[r2SCAN] AlB2-type scandium diboride (P6/mmm): shear modulus = 204.1 GPa, E = 455 GPa [measured: Young's modulus = 480 GPa (experiment quoted from Levchenko et al.)]